Simulation summary

According to r2SCAN, the zirconium antimonide Zr5Sb3 [P6_3/mcm] has an atomic volume of 23 Å³/atom.
According to r2SCAN, Ca3PtZn2 [Pnma] has an atomic volume of 26 Å³/atom.
According to HSEsol, the calcium titanium oxide Ca2Ti3O8 [C2/m] has an atomic volume of 12 Å³/atom.
At the r2SCAN+rVV10 level, Ag16Sn7TaTe16Se8 [Pm] shows an atomic volume of 31 Å³/atom.
At the r2SCAN level, the Y-Ni-Ga compound YNiGa4 [Cmcm] shows an atomic volume of 17 Å³/atom.
At the r2SCANh level, alpha-BiB3O6 [C2] shows an atomic volume of 11 Å³/atom. Measurements on it find a volume of 11.13 Å³/atom (diffraction).
At the HSEsol level, In31SbSe32S16 [Cm] shows an atomic volume of 33 Å³/atom.
At the r2SCAN level, the nickel copper antimonide Ni2CuSb [Fm-3m] shows an atomic volume of 13 Å³/atom.
At the r2SCAN level, the Ba-Ga compound BaGa [R-3m] shows an atomic volume of 39 Å³/atom.
According to r2SCAN, the Ti-Zn-Ga compound Ti6ZnGa [Pm-3] has an atomic volume of 16 Å³/atom.
According to r2SCAN, Bi4Rh3IrS4 [R3] has an atomic volume of 20 Å³/atom.
According to r2SCAN, BaPd2Zn3 [P6/mmm] has an atomic volume of 20 Å³/atom.